| Crystal | Space group | Case | Theory | Remark | Average volume per atom [A^3/atom] | measured |
|---|---|---|---|---|---|---|
| Cs2In2Cr2O7 | P-31m | - | PBE+U | - | 15 | - |
| PtRu4 | No. 139 | - | PET-OMat-S (machine-learned potential) | - | 14 | - |
| ReSe3TeW | No. 156 | at 6 GPa | r²SCAN+D3(BJ) | - | 20 | - |
| CsGe2I6Rb | No. 123 | - | PET-OMat-S+D3(BJ) (machine-learned potential) | - | 41 | - |
| NbNi2Sc | No. 6 | - | PBE | - | 15 | - |
| Nb8Ru4SnV | No. 140 | - | PBE | - | 17 | - |
| Cu3PSb | P-6m2 | at 10 GPa | PBEsol | - | 17 | - |
| Ge3Ru4Si | No. 146 | -1.5% biaxial strain in the (0001) plane | SevenNet-0+D3(BJ) (machine-learned potential) | - | 13 | - |
| simple cubic Bi | - | at 2 GPa | PET-MAD-S 1.6 (machine-learned potential) | - | 33 | Bi (R-3m) at ambient pressure: volume = 35.39 Å³/atom (diffraction) |
| InSbSeTe | No. 46 | - | r2SCAN | - | 32 | - |
| As5Nb3Ta2 | No. 12 | at 6 GPa | r2SCAN | - | 18 | - |
| GaO7ScSi2 | No. 5 | - | MACE-MPA-0 (machine-learned potential) | - | 11 | - |
| Al2SSe | No. 156 | +4.5% biaxial strain in the (0001) plane | PBE+D3(BJ) | - | 24 | - |
| CdNaSb | No. 62 | - | r2SCAN | - | 27 | - |
| IrPt7Si8 | Pm | -3% biaxial strain in the (100) plane | r2SCAN | - | 14 | - |
| FeMnSi4 | No. 97 | - | MACE-MPA-0 (machine-learned potential) | - | 13 | - |
| BaTiO3 | Pm | - | rigid-ion Morse (force field) | doubtful | 13 | BaTiO3 (R3m): volume = 12.84 Å³/atom (diffraction) |
| Co2LaTaN4 | I-4m2 | at 6 GPa | PBEsol | - | 12 | - |
| F5GaTa | No. 71 | - | PBE+D3(BJ) | - | 21 | - |
| Ag7In5 | No. 44 | - | PET-OMat-S (machine-learned potential) | - | 20 | - |
| CoNiSi2 | Pmc21 | - | r2SCAN | - | 12 | - |
| C6Si5Sn | No. 157 | - | PET-OMat-S (machine-learned potential) | - | 11 | - |
| InGa3S4 | P3m1 | -1% biaxial strain in the (0001) plane | r²SCAN+D3(BJ) | - | 22 | - |
| C2I2SrZr | No. 8 | - | PBE+D3(BJ) | - | 24 | - |
| zircon-type LuO4P | - | - | PBEsol | - | 11 | volume = 11.44 Å³/atom (298 K, diffraction) |
| VPtSe4 | P2/m | at 6 GPa | PET-OMat-S (machine-learned potential) | - | 19 | - |
| BiCs2F6Rb | No. 225 | +0.8% biaxial strain in the (001) plane | r2SCAN | - | 24 | unstrained BiCs2F6Rb (Fm-3m): volume = 22.96 Å³/atom (diffraction) |
| alpha-BLiO2 | - | - | PBEsol | - | 9 | volume = 9.26 Å³/atom (diffraction) |
| C3GeSi4 | No. 8 | -1.5% uniaxial strain along [100] | PBE | - | 13 | - |
| wurtzite CdS | No. 186 | -1% biaxial strain in the (10-10) plane | LDA | - | 24 | unstrained CdS (P63mc): volume = 25.12 Å³/atom (diffraction) |
| pyrochlore Cd2Nb2O7 | - | - | MACE-MPA-0 (machine-learned potential) | - | 13 | volume = 12.67 Å³/atom (diffraction) |
| Nb3Sb4Ta | No. 25 | - | PET-OMAD-S (machine-learned potential) | - | 21 | - |